First-principles data

The (110) face of AgCsS3 (C2/c) (10.3 Å film) was studied in r2SCAN+D3(BJ) (remark: doubtful: a label or description may not fit the structure that was computed), where its calculated band gap equals 1.82 eV.
Ga3Tl6Zr2Hf (Fmmm) was studied in HSE06, where its calculated band gap equals 0.00 eV.
Within PBEsol, the (010) surface of Mn2GeO4 (Pbam) (4.6 Å film) (remark: not the ground state) is found to have a calculated band gap of 0.00 eV.
Within HSE06, the (110) face of RbSb2 (C2/m) (4.0 Å film) (remark: doubtful: the k-mesh, or the interpolation on it, may be too coarse) is found to have a calculated band gap of 0.16 eV.
In the lab, bulk K2CdSnS4 (monoclinic) shows a band gap of 2.2 eV. Within HSE06, the (100) surface of K2CdSnS4 (C2) (10.6 Å film) is found to have a calculated band gap of 2.91 eV.
ordered Mg0.75Zn0.25Te (Cm) was studied in GW (G0W0 from HSE06), where its calculated band gap equals 3.25 eV.
The (110) surface of Nb8Ni (I4/mmm) (13.5 Å film) was studied in HSE06, where its calculated band gap equals 0.00 eV.
The (11-20) surface of Ti3InS6 (R-3) (8.7 Å film) was studied in HSE06, where its calculated band gap equals 0.00 eV.
The (100) face of NiIr2O6 (P4_2/mnm) (4.4 Å film) was studied in PBEsol+DMFT, where its calculated band gap equals 0.00 eV.
Within r2SCAN, WV (Fd-3m) is found to have a calculated band gap of 0.00 eV.
Within HSE06, the (100) face of ZnCuSrGe2 (P4/nmm) (6.4 Å film) is found to have a calculated band gap of 0.00 eV.
The (001) surface of Mo3Pd2N (P4132) (6.8 Å film) was studied in r2SCAN+SOC, where its calculated band gap equals 0.00 eV.
Within HSE06, the (100) surface of K2LiScCl6 (I4/m) (6.9 Å film) is found to have a calculated band gap of 5.57 eV.
Within HSE06, a (110) slab of InPtMg (about 11 Å thick, with Ga for the outermost In) is found to have a calculated band gap of 0.00 eV.
In the lab, TiSrN2 (P4/nmm) shows a band gap of 1.63 eV (polycrystal, optical absorption edge). Within HSE06, TiSrN2 (P4/nmm) is found to have a calculated band gap of 1.99 eV.
The (001) surface of V3B3C (Cmcm) (7.4 Å film) was studied in HSEsol, where its calculated band gap equals 0.00 eV.
PtTiZr2S8 (P2/m) was studied in rev-vdW-DF2, where its calculated band gap equals 0.28 eV.
Within HSE06, the (110) face of Cu3AgRu2 (Amm2) (4.4 Å film) is found to have a calculated band gap of 0.00 eV.
Within B1WC, CaAl2Se2Te2 (Cccm) is found to have a calculated band gap of 2.94 eV.
Within PBE0, Ag2Cu2AlInGa2Se4Te4 (C2) is found to have a calculated band gap of 1.89 eV.
Within HSE12s, the (001) face of Nb10Ta (C2/m) (14.1 Å film) is found to have a calculated band gap of 0.00 eV.
Within r2SCAN+D4, the (11-20) surface of GaAlAsSb (R3m) (6.3 Å film) is found to have a calculated band gap of 0.42 eV.
The (110) face of ordered InGa0.5Al0.5S3 (C2/c) (8.3 Å film) was studied in HSE03, where its calculated band gap equals 2.59 eV.
Within HISS+SOC, the (010) face of MoTi3Si4 (Cmc2_1) (9.9 Å film) is found to have a calculated band gap of 0.00 eV.
Within LDA, TaWMo4RuIr (Pmm2) is found to have a calculated band gap of 0.00 eV.
Within MS0, ordered In0.6Ga0.4As0.5P0.3Sb0.2 (Cm) is found to have a calculated band gap of 0.00 eV.
The (110) face of In2ZnZr3 (P4/mmm) (8.7 Å film) was studied in HSE06, where its calculated band gap equals 0.00 eV.
Within HISS, the (110) face of inverse Heusler AlCoFe2 (8.0 Å film) is found to have a calculated band gap of 0.00 eV.
In experiments on Si0.5Ge0.5 (alloy, amorphous), the optical gap is 1.45 eV (film, hydrogenated a-Si,Ge:H, about 50 at.% Ge, glow discharge, Tauc plot). The (001) surface of SiGe (Pmma) (16.6 Å film, hydrogen-capped) was studied in HSE06, where its calculated band gap equals 1.32 eV.
A (110) film of NbNi2Sn (about 11 Å thick, with Pb for the outermost Sn) was studied in HSE06, where its calculated band gap equals 0.00 eV.
The (001) surface of CaIn3Bi2 (C2/c) (17.9 Å film) was studied in HSE12, where its calculated band gap equals 0.00 eV.
Within r2SCAN, ordered ScSbSe0.25S0.75 (I4mm) is found to have a calculated band gap of 0.00 eV.